Computed values

Formula & Space group & Case & Theory & V/N [A^3/atom] & lab value \\
\hline
CoPt3 & Pm-3m & +1% biaxial strain in the (110) plane & vdW-DF-cx & 14.4 & unstrained CoPt3 (Pm-3m): volume = 14.06 Å³/atom (diffraction) \\
Zr4SiN5 & R-3m & - & PET-OMat-S (machine-learned potential) & 11.4 & - \\
As1 Ba1 O3 & Fm$\bar{3}$m & - & DFT (r2SCAN) & 13.1 & - \\
SrZnYTaO6 & F-43m & - & DFT (r2SCAN) & 12.5 & - \\
Br3 Cl1 Cs2 Ge1 & Immm & - & PET-OMAD-S (machine-learned potential) & 36.0 & - \\
wurtzite CdO & P63mc & +2% uniaxial strain along [11-20] & AM05 & 16.4 & unstrained CdO (Fm-3m): volume = 12.94 Å³/atom (diffraction) \\
Mn8Sn & I4/mmm & -1% uniaxial strain along [001] & DFT (r2SCAN) & 11.5 & - \\
Ba1 Cl1 Se2 Y1 & P4/mmm & - & CAM-B3LYP & 31.8 & - \\
tetragonal BaWO$_4$ & - & -0.75% (001) biaxial strain & DFT (r2SCAN) & 16.7 & - \\
Hf1 In1 Pd2 & P4/mmm & - & r2SCAN+SOC & 18.1 & - \\
Mo1 Ni6 Ti8 W1 & I4/mmm & - & DFT (PBEsol) & 13.7 & - \\
Al3 Mg1 Rh4 & I4$_1$/amd & - & DFT (PBEsol) & 13.4 & - \\
Ag3 Al1 Ga2 S6 & P31c & - & DFT (PBEsol) & 18.2 & - \\
As2 Te1 Zn1 & R3m & +1% (0001) biaxial strain & DFT-LDA & 24.9 & - \\
Fe1 Hf4 Zn3 & P4/mmm & ISPIN = 1 & HSE12s & 17.5 & - \\
Co2 F6 Mg1 & P$\bar{3}$1m & - & DFT (PBEsol) & 11.0 & - \\
Br4 C4 S3 & P$\bar{1}$ & - & r2SCAN+rVV10 & 22.4 & - \\
Li2Ba7Pb2P12O40 & P-1 & - & DFT (r2SCAN) & 14.5 & volume = 14.33 Å³/atom (296 K, diffraction) \\
Sc4InAl2N7 & R-3m & - & DFT (PBEsol) & 10.6 & - \\
Ir1 Ni7 & Fm$\bar{3}$m & - & MACE-MPA-0 (machine-learned potential) & 11.5 & - \\
SrPdBr6 & R-3m & - & DFT (r2SCAN) & 34.2 & - \\
Ta8In & I4/mmm & - & hybrid DFT (HSE06) & 18.5 & - \\
Ge7 Sn3 & I$\bar{4}$m2 & - & DFT (r2SCAN) & 26.4 & - \\
C$_9$H$_7$As$_3$ & P$\bar{1}$ & at a pressure of 1 GPa & r2SCAN+D3(BJ) & 12.4 & - \\